Task: estimate the r2SCAN meta-GGA result for GaV3 in No. 194 (remark: doubtful: the average over energy may be far from the value at the Fermi level itself, and can even change the other way).
Answer: DOS within ~0.2 eV of EF 1.403 states/eV per atom

In experiments on unstrained Fe3Ge (hexagonal kagome, Mn3Sn type, P63/mmc), the ordered moment is 2 μB (for Fe).
Task: estimate the DFT-LDA result for D019 Fe3Ge in P63/mmc (+1.2% uniaxial strain along [0001]).
Answer: DOS within ~0.2 eV of EF 0.999 states/eV per atom, spin polarization near EF -18.16 % and largest atomic spin magnetic moment 1.971 Bohr magnetons

Task: estimate the PBEsol+SOC result for SnCuNi in No. 107 (at 8 GPa).
Answer: DOS within ~0.2 eV of EF 0.373 states/eV per atom

Q: What does AM05 give for In4AuAg2 in No. 12?
A: The DOS within ~0.2 eV of EF is 0.392 states/eV per atom.

Q: What does DFT (PBEsol) give for Au7Ru in No. 225 (on the lattice of RuIr7)?
A: The DOS within ~0.2 eV of EF is 0.642 states/eV per atom and the largest atomic spin magnetic moment is 0.000 Bohr magnetons.

Q: What does r2SCAN meta-GGA give for AlAu in No. 11 (+0.5% uniaxial strain along [001])?
A: The DOS within ~0.2 eV of EF is 0.218 states/eV per atom.

Task: estimate the DFT (PBEsol) result for Pb2CSn in No. 40.
Answer: DOS within ~0.2 eV of EF 0.345 states/eV per atom

Task: estimate the SOGGA result for CrPt2 in Immm (on the lattice of NbPt2).
Answer: DOS within ~0.2 eV of EF 1.343 states/eV per atom, Fermi-surface average of vF 3.077 10⁵ m/s, spin polarization near EF 47.84 % and largest atomic spin magnetic moment 2.043 Bohr magnetons

Q: What does r2SCAN+SOC give for Ru7Ti2 in No. 69 (+1.5% uniaxial strain along [001], other dimensions held)?
A: The DOS within ~0.2 eV of EF is 1.223 states/eV per atom.

Task: estimate the DFT (PBEsol) result for PdLaO4 in No. 2.
Answer: DOS within ~0.2 eV of EF 0.618 states/eV per atom

Task: estimate the HSE06 hybrid DFT result for Pt3BaSi in No. 129.
Answer: DOS within ~0.2 eV of EF 0.176 states/eV per atom

In experiments on unstrained Pt3V (phase not stated), the ordered moment is 1 μB (for V, 1.7 K, atomically ordered).
Task: estimate the r2SCAN meta-GGA result for D022 Pt3V in No. 139 (-2% uniaxial strain along [001]).
Answer: DOS within ~0.2 eV of EF 0.793 states/eV per atom, Fermi-surface average of vF 3.764 10⁵ m/s, spin polarization near EF 46.41 %, largest atomic spin magnetic moment 1.284 Bohr magnetons, strain energy 4.873 meV/atom and σ (uniaxial, tension positive) -4.983 GPa

Q: What does r2SCAN meta-GGA give for Sc3RuIr2Ga3 in P-62m (remark: doubtful)?
A: The DOS within ~0.2 eV of EF is 0.740 states/eV per atom.

Task: estimate the r2SCAN-L result for AgPt2La2 in No. 65.
Answer: DOS within ~0.2 eV of EF 0.669 states/eV per atom

Task: estimate the DFT-LDA result for L12 PtNi3 in Pm-3m.
Answer: DOS within ~0.2 eV of EF 1.657 states/eV per atom, Fermi-surface average of vF 2.541 10⁵ m/s, spin polarization near EF -55.68 % and largest atomic spin magnetic moment 0.627 Bohr magnetons

Task: estimate the r2SCAN meta-GGA result for Sn4Ir in No. 68 (-3.6% biaxial strain in the (010) plane, other dimensions held) (remark: doubtful).
Answer: DOS within ~0.2 eV of EF 0.278 states/eV per atom

Q: What does DFT (PBEsol) give for Al2Mn3PdZr2 in No. 156 (+0.8% biaxial strain in the (10-10) plane)?
A: The DOS within ~0.2 eV of EF is 1.052 states/eV per atom, the spin polarization near EF is -29.81 %, the largest atomic spin magnetic moment is 2.986 Bohr magnetons, the strain energy is 0.953 meV/atom and the direction-averaged in-plane stress σip (positive for tension) is 1.230 GPa.

Q: What does DFT-LDA give for GaTi3 in No. 139?
A: The DOS within ~0.2 eV of EF is 0.955 states/eV per atom and the Fermi-surface average of vF is 2.551 10⁵ m/s.

Q: What does BEEF-vdW give for PdNiSrSi in No. 187?
A: The DOS within ~0.2 eV of EF is 0.560 states/eV per atom.

Q: What does DFT (PBEsol) give for Al5IrTi4 in No. 123?
A: The DOS within ~0.2 eV of EF is 0.808 states/eV per atom.

Task: estimate the MS-PBEl result for CuCr3 in No. 65.
Answer: DOS within ~0.2 eV of EF 0.766 states/eV per atom and Fermi-surface average of vF 3.805 10⁵ m/s

Q: What does DFT (PBEsol) give for Sn3AuSr in No. 107?
A: The DOS within ~0.2 eV of EF is 0.303 states/eV per atom.

Q: What does LDA (VWN) give for In4CuPd3La2 in No. 115?
A: The DOS within ~0.2 eV of EF is 0.697 states/eV per atom.

Task: estimate the MS-PBEl result for Ag4Cu5 in No. 87.
Answer: DOS within ~0.2 eV of EF 0.317 states/eV per atom